Within GGA-PBEsol, RuNiAl2 (space group Fm-3m) is found to have an electronic density of states near the Fermi level (within about 0.2 eV) of 0.394 states/eV per atom and an average Fermi velocity of 4.531 10⁵ m/s.

La2CoSnO6 (space group P4/mmm) (9 GPa) was studied in vdW-DF-C09 (remark: doubtful: the k-mesh, or the interpolation on it, may be too coarse), where its electronic density of states near the Fermi level (within about 0.2 eV) equals 0.169 states/eV per atom and its degree of spin polarisation around E_F equals -20.92 %.

Within r²SCAN, SrTiNi2Zn (space group Amm2) (biaxially strained by -1% in the (001) plane) is found to have an electronic density of states near the Fermi level (within about 0.2 eV) of 0.735 states/eV per atom, a strain-induced change in total energy of 0.837 meV per atom and an average in-plane normal stress (+ tensile, − compressive) of -0.683 GPa.

Within GGA-PBE, YAgGe (space group P-62m) (uniaxial [11-20] strain of -1%) (remark: doubtful: the k-mesh, or the interpolation on it, may be too coarse) is found to have an electronic density of states near the Fermi level (within about 0.2 eV) of 0.139 states/eV per atom.

Within GGA-PBE, MnFeCo3Ni3 (space group P-4m2) (biaxially strained by -1% in the (001) plane) is found to have an electronic density of states near the Fermi level (within about 0.2 eV) of 1.098 states/eV per atom, a degree of spin polarisation around E_F of -26.12 %, a largest atomic spin magnetic moment of 2.877 μ_B, a strain-induced change in total energy of 1.437 meV per atom and an average in-plane normal stress (+ tensile, − compressive) of -2.220 GPa.

Within LAK, B2 W0.5Mo0.5 (space group Pm-3m) (6 GPa) is found to have an electronic density of states near the Fermi level (within about 0.2 eV) of 0.436 states/eV per atom and an average Fermi velocity of 6.849 10⁵ m/s.

NiAuCu2In2 (space group P-6m2) was studied in GGA-PBE, where its electronic density of states near the Fermi level (within about 0.2 eV) equals 0.328 states/eV per atom.

delta′-Ti2N (biaxially strained by -1.5% in the (100) plane) was studied in r²SCAN, where its electronic density of states near the Fermi level (within about 0.2 eV) equals 0.432 states/eV per atom.

Within GGA-PBE, TiCo (space group P-6m2) is found to have an electronic density of states near the Fermi level (within about 0.2 eV) of 1.394 states/eV per atom and an average Fermi velocity of 2.176 10⁵ m/s.

Within WC, ZrTi3Si4 (space group Pm) (at 2 GPa) is found to have an electronic density of states near the Fermi level (within about 0.2 eV) of 0.288 states/eV per atom.

Within SCAN, rock-salt ZrN (+3% (001) biaxial strain, out-of-plane dimension fixed) is found to have an electronic density of states near the Fermi level (within about 0.2 eV) of 0.341 states/eV per atom, an average Fermi velocity of 9.903 10⁵ m/s, a strain-induced change in total energy of 42.68 meV per atom and an average in-plane normal stress (+ tensile, − compressive) of 16.87 GPa.

Within LDA, fcc Ni is found to have an electronic density of states near the Fermi level (within about 0.2 eV) of 1.775 states/eV per atom, an average Fermi velocity of 2.714 10⁵ m/s, a degree of spin polarisation around E_F of -79.80 % and a largest atomic spin magnetic moment of 0.667 μ_B. Experimentally, it has an ordered moment of 0.6 μB (for Ni, reduced to saturation at 0 K).

Within GGA-PBE, La2PtAlSn2 (space group Imm2) is found to have an electronic density of states near the Fermi level (within about 0.2 eV) of 0.681 states/eV per atom.

Within r²SCAN, SrFe2ZrO6 (space group P4/mmm) (16 GPa) is found to have an electronic density of states near the Fermi level (within about 0.2 eV) of 0.341 states/eV per atom, a degree of spin polarisation around E_F of -81.90 % and a largest atomic spin magnetic moment of 0.935 μ_B.

Within LDA, PtNi5Si3 (space group Amm2) is found to have an electronic density of states near the Fermi level (within about 0.2 eV) of 0.263 states/eV per atom.

Within LDA, AuSbTe2 (space group R3m) (-1.5% (0001) biaxial strain, out-of-plane dimension fixed) is found to have an electronic density of states near the Fermi level (within about 0.2 eV) of 0.537 states/eV per atom and an average Fermi velocity of 9.147 10⁵ m/s.

Within PBE+D3, Mg6Zn2CN (space group P4/mmm) (biaxially strained by -1.6% in the (100) plane) is found to have an electronic density of states near the Fermi level (within about 0.2 eV) of 0.328 states/eV per atom.

PtRuGeSi (space group P2_1) (constrained to the PtNiGeSi lattice) was studied in GGA-PBEsol, where its electronic density of states near the Fermi level (within about 0.2 eV) equals 0.307 states/eV per atom.

TiN (space group P6_3/mmc) (uniaxial [11-20] strain of -1%) was studied in GGA-PBEsol, where its electronic density of states near the Fermi level (within about 0.2 eV) equals 0.573 states/eV per atom, its strain-induced change in total energy equals 1.480 meV per atom and its uniaxial stress σ (positive in tension) equals -4.632 GPa.

Within GGA-PBEsol, Se (space group C2/m) (4 GPa) (remark: doubtful: the k-mesh, or the interpolation on it, may be too coarse) is found to have an electronic density of states near the Fermi level (within about 0.2 eV) of 0.166 states/eV per atom.

CuO2 (space group Cmcm) was studied in PBE+D3(BJ), where its electronic density of states near the Fermi level (within about 0.2 eV) equals 0.968 states/eV per atom.

Within vdW-DF-cx, CoIr (space group P-3m1) is found to have an electronic density of states near the Fermi level (within about 0.2 eV) of 1.040 states/eV per atom, a degree of spin polarisation around E_F of -8.70 % and a largest atomic spin magnetic moment of 1.627 μ_B.

TiCu (space group R-3m) was studied in r²SCAN, where its electronic density of states near the Fermi level (within about 0.2 eV) equals 1.186 states/eV per atom.

Within r²SCAN, NiAs-type PtPb is found to have an electronic density of states near the Fermi level (within about 0.2 eV) of 0.471 states/eV per atom and an average Fermi velocity of 8.259 10⁵ m/s.

Within GGA-PBE, Ru2CoAgAl4 (space group R-3m) is found to have an electronic density of states near the Fermi level (within about 0.2 eV) of 0.423 states/eV per atom.

CsHfBr3 (space group P6_3/mmc) was studied in LAK, where its electronic density of states near the Fermi level (within about 0.2 eV) equals 0.515 states/eV per atom.

TaCrP8 (space group C2) (-2% biaxial strain in the (001) plane) was studied in RPBE, where its electronic density of states near the Fermi level (within about 0.2 eV) equals 0.246 states/eV per atom.

Within WC, HfZrCu (space group I4mm) is found to have an electronic density of states near the Fermi level (within about 0.2 eV) of 0.538 states/eV per atom and an average Fermi velocity of 4.077 10⁵ m/s.

A two-dimensional structure of TiSTe was studied in RPBE (remark: doubtful), where its electronic density of states near the Fermi level (within about 0.2 eV) equals 0.376 states/eV per atom.

MoVS4 (space group P-6m2) was studied in rev-vdW-DF2, where its electronic density of states near the Fermi level (within about 0.2 eV) equals 0.361 states/eV per atom, its degree of spin polarisation around E_F equals -31.95 % and its largest atomic spin magnetic moment equals 0.629 μ_B.

SbBN2 (space group Amm2) (constrained to the AlBN2 lattice) was studied in LDA, where its electronic density of states near the Fermi level (within about 0.2 eV) equals 0.505 states/eV per atom and its average Fermi velocity equals 5.040 10⁵ m/s.

Within r²SCAN, LiBi (space group P4/mmm) (2 GPa) (remark: doubtful) is found to have an electronic density of states near the Fermi level (within about 0.2 eV) of 0.296 states/eV per atom.